Computed values

At the PBE level, ZrNbN2 (P-6m2) shows a ΔEf of -1.40 eV atom⁻¹. At the PBE+D3(BJ) level, a freestanding sheet of HfSTe (double layer, interlayer rotation 180°, Te at the S top site) shows a DOS near EF (about ±0.2 eV) of 0.216 states/eV per atom and an interlayer binding energy of the bilayer of 0.280 J m-2. According to PBE, CuCoP4 (No. 2) has an average volume per atom of 14.7 A^3/atom. According to PBE, Ta3Ti (Cmmm) has a cell length a of 3.318 angstrom, a unit-cell parameter b of 4.653 angstrom, a length of lattice vector c of 9.338 angstrom, a ρ of 13.61 g/cm3, an avg. NN distance rNN of 2.851 angstrom and a mean nearest-neighbour (NN) distance of tantalum for a coordination number of 8 of 2.863 angstrom. At the optB88-vdW level, orthorhombic PdGe (remark: doubtful: it includes the strain energy of another functional's geometry) shows a ΔEf of -0.42 eV atom⁻¹. At the PBE+D3(BJ) level, a freestanding sheet of CdCl2 (bilayer, 180° twist, Cl above subsurface Cl) shows an interlayer binding energy of the bilayer of 0.182 J m-2. According to LDA, a freestanding sheet of NbS2 (parallel-stacked bilayer, S on top of S) has a work function of 6.35 eV. At the MACE-MPA-0+D3(BJ) (machine-learned potential) level, TiCl4 (No. 13) shows an average volume per atom of 26.1 A^3/atom. Experimentally, TiCl4 (P21/c) has a volume of 29.62 Å³/atom (150 K, diffraction). According to PBEsol, Cs2CdPbBr3Cl3 (R3m) (1 + 1 superlattice) (remark: doubtful) has an average electron effective mass of 0.29 m0. According to PET-OMat-S (machine-learned potential), ordered NiCuAl0.5In0.5 (No. 156) (superlattice period 1 + 1) has an average volume per atom of 13.9 A^3/atom. According to HSE06+D3(BJ)-ATM, a freestanding sheet of HfSe2 (bilayer, 180° twist, Se on top of Se) has a calculated minimum direct energy gap of 2.221 eV. According to LDA, a sheet of SnSSe has a calculated minimum direct energy gap of 1.288 eV. According to r2SCAN, Hf2CN (No. 187) has a DOS near EF (about ±0.4 eV) of 0.223 states/eV per atom. At the SevenNet-0 (machine-learned potential) level, In2PSb (R3m) shows an average volume per atom of 31.4 A^3/atom. At the RPBE level, Ga2AlBP4 (Pm) shows a mh* (harmonic average over directions) of 0.296 m0. According to vdW-DF-cx, a sheet of TiS2 (two layers, turned 180°, S over Ti) (remark: doubtful) has a DOS near EF (about ±0.2 eV) of 0.134 states/eV per atom. According to LDA, a sheet of NiBr2 (two layers, parallel, Br over Ni) has a net magnetization of 0.67 μB per atom. At the r2SCAN level, a freestanding sheet of MoSeTe (double layer, interlayer rotation 180°, Te at the Se top site) shows a calculated minimum direct energy gap of 0.697 eV. According to PBE+D3(BJ), a freestanding sheet of BiSbSeTe2 (double layer, interlayer rotation 180°, Te at the Bi top site) has a cell length a of 4.225 angstrom, an avg. NN distance rNN of 2.977 angstrom, a thickness d from the bottommost to the topmost atom of 17.42 angstrom and a vertical separation of the two layer centers of 10.06 angstrom. At the PBE level, Zn2Hg2Cd2Se3S3 (No. 6) (superlattice period 1 + 1) shows an average volume per atom of 26.3 A^3/atom. According to r2SCAN, a freestanding sheet of GaSe (bilayer, 0° twist, Se at the hollow site) has a calculated minimum direct energy gap of 1.971 eV. According to GFN1-xTB (tight binding), ordered Si0.5Ge0.5 (No. 51) (superlattice period 4 + 4) has a calculated electronic band gap of 0.26 eV. In the lab, Si0.5Ge0.5 (alloy, amorphous) shows an optical gap of 1.43 eV (film, hydrogenated a-Si,Ge:H, about 50 at.% Ge, magnetron sputtered, Tauc plot). At the PBE level, cubic TiBaO3 (remark: doubtful) shows a mh* (harmonic average over directions) of 1.139 m0. According to PET-MAD-S 1.6 (machine-learned potential), BiCd4AsCl2 (No. 156) (superlattice period 1 + 1) has an average volume per atom of 31.8 A^3/atom. According to PW91, Ni2PtPdCo2Fe2 (No. 47) (superlattice period 2 + 2) has a DOS near EF (about ±0.4 eV) of 0.793 states/eV per atom, a spin polarisation near the Fermi level of -46.75 % and a largest atomic spin magnetic moment of 2.893 Bohr magnetons. At the SCAN level, MnP-type RhGe (remark: doubtful: it includes the strain energy of another functional's geometry) shows a ΔEf of -0.66 eV atom⁻¹. When it is measured, the formation enthalpy is -110 kJ/mol (by direct synthesis calorimetry). According to revPBE, ScInN2 (P3m1) (3 + 3 superlattice) has an average electron effective mass of 0.20 m0. At the r2SCAN level, ordered Zn0.5Cd0.5S (No. 47) (superlattice period 3 + 3) shows an average volume per atom of 18.3 A^3/atom. At the r2SCAN level, SnInAg2 (No. 10) (superlattice period 1 + 1) shows a ΔEf of 0.07 eV atom⁻¹. According to HSEsol, a freestanding sheet of CdF2 (bilayer, 180° twist, F on top of F) has a calculated minimum direct energy gap of 5.601 eV. According to r2SCAN, Ta2AgKO6 (No. 123) (superlattice period 1 + 1) (remark: doubtful: it includes the strain energy of another functional's geometry) has a ΔEf of -2.59 eV atom⁻¹. At the SevenNet-l3i5 (machine-learned potential) level, TaWMo2As2P2 (Pmm2) (2 + 2 superlattice) shows an average volume per atom of 15.8 A^3/atom.